{"compound": "KScNb2O6", "space_group": "No. 123", "method": "MACE-MPA-0 (machine-learned potential)", "volume [Å³/atom]": 13.0}
{"compound": "ordered In0.4Ga0.4Al0.2P", "space_group": "No. 160", "method": "PBEsol", "volume [Å³/atom]": 22.2}
{"compound": "zincblende HfC", "method": "PBEsol", "volume [Å³/atom]": 15.8}
{"compound": "ordered Mg0.5Zn0.5SiO3", "space_group": "No. 146", "method": "MACE-MPA-0 (machine-learned potential)", "volume [Å³/atom]": 9.2}
{"compound": "Zn4InGaO7", "space_group": "No. 194", "method": "r2SCAN", "volume [Å³/atom]": 11.8}
{"compound": "ordered Cd0.5Zn0.5Te", "space_group": "No. 122", "method": "r2SCAN", "volume [Å³/atom]": 31.7}
{"compound": "Hf4WC5", "space_group": "No. 166", "method": "MACE-MPA-0 (machine-learned potential)", "volume [Å³/atom]": 12.1}
{"compound": "Be3CS", "space_group": "P3m1", "system": "-2.4% biaxial strain in the (0001) plane", "method": "PET-MAD-S 1.6+D3(BJ) (machine-learned potential)", "remark": "doubtful: it relaxed to a cell whose proportions differ from the given one's by over 8%", "volume [Å³/atom]": 10.8}
{"compound": "ordered Ta0.5Nb0.5O2", "space_group": "No. 65", "system": "at p = 5 GPa", "method": "PBE", "volume [Å³/atom]": 11.8}
{"compound": "GeTi3O8", "space_group": "Cmmm", "method": "PBE", "volume [Å³/atom]": 10.5}
{"compound": "ordered GeS1.75Se0.25", "space_group": "No. 160", "method": "PBE", "volume [Å³/atom]": 20.6}
{"compound": "CoWP", "space_group": "No. 62", "system": "+2% strain applied along the [010] axis", "method": "PW91", "volume [Å³/atom]": 12.4}
{"compound": "Fe2CoPt", "space_group": "No. 38", "method": "MACE-MPA-0 (machine-learned potential)", "volume [Å³/atom]": 12.9}
{"compound": "CrTaS4", "space_group": "No. 65", "system": "-0.75% strain applied along the [010] axis", "method": "MACE-MPA-0 (machine-learned potential)", "volume [Å³/atom]": 19.1}
{"compound": "zincblende TiN", "method": "optB88-vdW", "volume [Å³/atom]": 12.1, "measured": "TiN (Fm-3m): volume 9.49 Å³/atom (diffraction)"}
{"compound": "h-MgO", "space_group": "No. 194", "system": "+1.5% strain applied along the [0001] axis", "method": "AM05", "volume [Å³/atom]": 11.5, "measured": "unstrained MgO (Fm-3m): volume 9.34 Å³/atom (diffraction)"}